Simulation summary

Calculations on niobia (Nb2O5) (space group Cmmm) ([100] axis strained uniaxially by -0.8%) with PBE yield an energy difference ΔE with respect to the unstrained lattice of 0.614 meV atom⁻¹ and a uniaxial stress (+ tensile, − compressive) of -1.750 GPa. With PBE, we obtain for GaAlO3 (space group R32) ((10-10) in-plane biaxial strain of -3.6%) a calculated E_g (direct) of 4.086 eV. As measured, GaAlO3 (alloy, R-3c) has a band gap of 6.45 eV (film, XPS energy-loss onset). Calculations on CoRu3 (space group R-3m) with PBE (remark: doubtful) yield an E_form of 0.2 eV per atom. Calculations on Cu2AlN2I (space group I-4m2) with PBE yield an a-axis lattice constant of 3.816 Å, a density of 6.169 g/cm3 and an average nearest-neighbor distance of 2.159 Å. With PBE, we obtain for zinc tin trioxide (ZnSnO3) (space group R3c) an a-axis lattice constant of 5.350 Å, a c-axis length of 14.22 Å, a density of 6.558 g/cm3, an average nearest-neighbor distance of 2.034 Å, a shortest bond length from Sn to its first coordination sphere of 2.074 Å and a d_max from Sn to its first coordination shell of 2.135 Å. When it is measured, a = 5.262, c = 14.003 Å (powder). Calculations on BAl3Sb4 (space group Pmm2) (under 3 GPa pressure) with r²SCAN yield a DOS within ~0.2 eV of E_F of 0.285 states/eV per atom. With PBEsol, we obtain for rocksalt yttrium monoarsenide (space group Fm-3m) ([001] axis strained uniaxially by -1.5%) a cell volume per atom of 23 A^3/atom. When unstrained YAs (Fm-3m) is measured, the volume is 24.21 Å³/atom (diffraction). With PBE, we obtain for RuNi3Si4 (space group Pm) an E_form of -0.5 eV per atom. Calculations on WVSSe3 (space group P3m1) with PBE+D3(BJ) yield a calculated VBM–CBM gap of 0.0 eV. Calculations on In2SiS (space group R3m) with LDA yield an E_form of -0.1 eV per atom. Calculations on ordered TaAs1.5P0.5 (space group Cm) ([001] axis strained uniaxially by +2%) with PBE yield a lowest ω_opt(Γ) (< 0 if imaginary) of 122.1 cm⁻¹. Calculations on ordered Hf0.25Ti0.75O2 (space group C2/m) with GFN1-xTB (tight binding) yield a hole effective mass m_h* harmonically averaged over directions of 0.796 m_e. With SevenNet-0 (machine-learned potential), we obtain for Mo3CrN4 (space group P-6m2) a cell volume per atom of 10 A^3/atom. With PBEsol, we obtain for D022 tantalum trialuminide (space group I4/mmm) a cell volume per atom of 16 A^3/atom. Measurements on it find a volume of 15.75 Å³/atom (293 K, diffraction). With PBEsol, we obtain for Hf5NbN6 (space group P-3m1) ((0001) in-plane biaxial strain of +1%) a DOS within ~0.4 eV of E_F of 0.322 states/eV per atom. Calculations on trigonal GST147 ((0001) in-plane biaxial strain of +1.2%) with r2SCAN+rVV10 yield an a-axis lattice constant of 4.326 Å, a c-axis length of 23.78 Å, a density of 6.260 g/cm3, an average nearest-neighbor distance of 3.023 Å, a shortest bond length from Sb to its first coordination sphere of 3.011 Å and a d_max from Sb to its first coordination shell of 3.188 Å. Measurements on unstrained GeSb4Te7 (hexagonal, P-3m1) find a = 4.21, c = 23.65 Å. Measurements on unstrained GeSb4Te7 (trigonal, P-3m1) find a density of 6.503 g/cm³ (calculated from lattice parameters). With PBEsol, we obtain for Pd2Ni6Ge7Si (space group Pm) ((001) in-plane biaxial strain of -0.5%) a DOS within ~0.4 eV of E_F of 0.305 states/eV per atom, an energy difference ΔE with respect to the unstrained lattice of 0.605 meV atom⁻¹ and a mean in-plane stress (negative in compression) of -1.214 GPa. Calculations on ordered In0.5Ga0.5N (space group P3m1) ([11-20] axis strained uniaxially by -0.5%) with PBEsol+D3(BJ) yield a calculated E_g (direct) of 0.324 eV. In experiments on In0.5Ga0.5N (alloy, wurtzite, P63mc), the band gap is 1.75 eV (film, 295 K, optical absorption). With PBEsol, we obtain for 2H-CuGaO2 (space group P63/mmc) a lowest ω_opt(Γ) (< 0 if imaginary) of 54.26 cm⁻¹. Calculations on HfSnO4 (space group Cmmm) ((001) in-plane biaxial strain of -0.75%) with HSE06@PBE yield a calculated E_g (direct) of 4.248 eV. With PBE, we obtain for Ga2NAs (space group P3m1) (shear strain of +1.5% between the [11-20] and [1-100] directions) (remark: doubtful) an energy difference ΔE with respect to the unstrained lattice of 0.075 meV atom⁻¹. With SCAN, we obtain for RuNiCu (space group I4mm) a DOS within ~0.2 eV of E_F of 1.128 states/eV per atom and a Fermi velocity averaged over the Fermi surface of 3.044 10⁵ m/s. Calculations on SrSnTi2O6 (space group P4/mmm) with PBE+U (remark: doubtful) yield a hole effective mass m_h* harmonically averaged over directions of 0.793 m_e. Calculations on a 2D form of ZrSnTe4 (both in-plane lattice constants changed by -0.8%) with PBE yield an average nearest-neighbor distance of 2.921 Å, a thickness t measured between outermost atomic centres of 3.607 Å, a shortest bond length from Te to its first coordination sphere of 2.911 Å and a d_max from Te to its first coordination shell of 3.052 Å. With PBEsol, we obtain for HfSi2N3 (space group I4/mmm) a density of 7.395 g/cm3, an average nearest-neighbor distance of 1.980 Å, an a-axis lattice constant of 3.090 Å, a c-axis length of 13.01 Å and an average Si-site bond length (6 nearest neighbors) of 2.154 Å. With MACE-MPA-0 (machine-learned potential), we obtain for GeSnSe4 (space group Imma) an E_form of -0.2 eV per atom. Calculations on Cd3ZnTe2Se2 (space group Cmm2) with PBE0@PBE yield a calculated VBM–CBM gap of 1.9 eV. With PBE, we obtain for Tl2AgInCl6 (space group P-3m1) an electron effective mass m* of 0.98 m_e. With PET-OMat-S (machine-learned potential), we obtain for TaZn2 (space group Cmmm) ([001] axis strained uniaxially by +0.8%) a cell volume per atom of 16 A^3/atom. With PBEsol, we obtain for Ba2HfMnO6 (space group P4/mmm) (keeping the Ba2TiMnO6 lattice) a highest spin magnetic moment among all atomic sites of 2.732 μB. With PBE+U, we obtain for Gd3Zn6Ga2 (space group I4mm) an a-axis lattice constant of 9.516 Å and a c-axis length of 9.458 Å. With HSE06, we obtain for a sheet of CdHgBr4 (on the lattice of CdHgCl4) a calculated E_g (direct) of 3.270 eV.